Calculated properties

According to PBE, Cs2RbF3 [I4/mmm, tetragonal] ((110) biaxial strain, ε = -1.2%) has a strain normal to the (110) plane of 0.781 %.

At the PET-OMat-S+D3(BJ) (machine-learned potential) level, CdI2-type HfSe2 shows an elastic constant C44 of 16.83 GPa and a Poisson's ratio (Hill average) of 0.209.

According to PBEsol, ZrTa2 [I4/mmm] (-1.5% uniaxial strain along [001]) has a lowest optical phonon at the zone centre (negative if imaginary) of 141.1 cm⁻¹.

At the r²SCAN+D3(BJ) level, NbW3S4Se4 [Pm, monoclinic] shows a shortest distance from Nb to its first shell of neighbours of 2.432 Å and a longest distance from Nb to its first shell of neighbours of 2.586 Å.

According to RPBE, anatase TiO2 [I41/amd, tetragonal] ((110) biaxial strain, ε = -1%) has an energy relative to the unstrained cell of 1.589 meV/atom and a mean in-plane stress, positive in tension of -2.102 GPa.

At the r2SCAN level, GaAl2B3N6 [P3m1, trigonal] (shear strain of +4.5% between the [11-20] and [1-100] directions) shows a mean distance to the nearest neighbour of 1.644 Å, a shortest distance from Al to its first shell of neighbours of 1.797 Å and a longest distance from Al to its first shell of neighbours of 1.877 Å.

At the HSE06@PBE level, Ag3NbSe4 [P-42m, tetragonal] shows a calculated band gap of 1.8 eV.

At the SevenNet-l3i5+D3(BJ) (machine-learned potential) level, Zn4GeSiO8 [I-4, tetragonal] (uniaxial strain ∥ [001]: +1.5%) shows an energy relative to the unstrained cell of 0.610 meV/atom and a uniaxial stress, positive in tension of 1.109 GPa.

According to PBE0@PBE, SnSSe [P63mc] (-0.75% biaxial strain in the (0001) plane) has a calculated band gap of 1.9 eV. When SnSSe (alloy, P-3m1) is measured, the band gap is 1.59 eV (nanostructure, diffuse reflectance).

According to LDA, Al3As2Sb [P3m1] (-1% biaxial strain in the (0001) plane) has a hole mass (harmonic mean over directions) of 0.279 m_e, an energy relative to the unstrained cell of 2.408 meV/atom and a mean in-plane stress, positive in tension of -1.543 GPa.

According to r²SCAN+rVV10, Ba2ZrPbO6 [P4/mmm, tetragonal] has a calculated band gap of 1.5 eV.

At the PBE level, PtPdGe [P-62m, hexagonal] shows a density of states within about 0.2 eV of the Fermi level of 0.243 states/eV per atom.

At the LDA level, Mo6NiRh [Pm-3] (-1% biaxial strain in the (110) plane) shows a density of states within about 0.2 eV of the Fermi level of 1.229 states/eV per atom.

At the PBE+U level, Re6Co2PbO18 [R-3m, rhombohedral] shows a net moment of 0.1 μB per atom.

According to PBEsol, HfZr2Ti2N5 [Immm, orthorhombic] ((001) biaxial strain, ε = -1%) has a volume of 11 Å³ per atom.

According to PET-OMat-S (machine-learned potential), Si5C3 [P-43m, cubic] ((001) biaxial strain, ε = -1.5%) has an energy relative to the unstrained cell of 5.611 meV/atom and a mean in-plane stress, positive in tension of -4.806 GPa.

At the r2SCAN level, B2 NiMn [Pm-3m, cubic] ((001) biaxial strain, ε = +2%) shows a density of states within about 0.2 eV of the Fermi level of 0.486 states/eV per atom, a mean Fermi velocity of 4.938 10⁵ m/s, a spin polarisation near the Fermi level of -35.02 %, a largest spin moment on one atom of 3.857 μB and a mean in-plane stress, positive in tension of 3.800 GPa.

According to LDA, TiPt2PdSi4 [Pm] has a volume of 15 Å³ per atom.

At the PET-MAD-S 1.6+D3(BJ) (machine-learned potential) level, Cs2HgS2 [Pbam] shows an energy of formation of -1.1 eV per atom.

According to PBE+D3(BJ), 1T-SnSe2 [P-3m1] (-0.75% uniaxial strain along [0001]) has a mean transverse strain of 0.109 %.

At the MACE-MPA-0+D3(BJ) (machine-learned potential) level, LaAlNb2O8 [C2, monoclinic] shows an energy of formation of -3.0 eV per atom.

According to EAM (force field), Co3Ag [P-6m2, hexagonal] has a shear modulus (Hill average) of 51.38 GPa, a Young's modulus (Hill average) of 138.8 GPa, an elastic constant C11 of 224.1 GPa, an elastic constant C12 of 133.2 GPa, an elastic constant C13 of 105.0 GPa and an elastic constant C33 of 257.5 GPa.

At the optB86b-vdW level, rock-salt YAs shows a bulk modulus of 81 GPa.

At the r2SCAN level, Sr3HfTi2O9 [P4/mmm, tetragonal] ((110) biaxial strain, ε_∥ = +1.6%, ε_⊥ = 0) shows a calculated smallest direct gap of 2.478 eV.